formula & space group & case & functional & average volume per atom [Å^3/atom] & measured \\
\hline
InLiLu₄S₈ & F4̄3m & - & PBEsol & 23 & - \\
SnZnO2 & Pm & at 12 GPa & r²SCAN+D3(BJ) & 13 & - \\
Ta2PbSiGe4 & P-42m & +2% biaxial strain in the (001) plane & PBE & 27 & - \\
CdMgO₃Zn & Cm & ε_[001] = +1%, uniaxial & LDA & 13 & - \\
1T-PtS₂ & - & - & rev-vdW-DF2 & 18 & volume = 18.26 Å³/atom (diffraction) \\
AlAsGa₂P₂ & P3m1 & biaxially strained by -1.2% in the (0001) plane & GFN1-xTB (tight binding) & 22 & - \\
cubic NiO₆Sr₂W & - & - & r2SCAN & 12 & NiO6Sr2W (I4/m): volume = 12.22 Å³/atom (diffraction) \\
NaLaW2O8 & I-4 & - & r2SCAN & 14 & - \\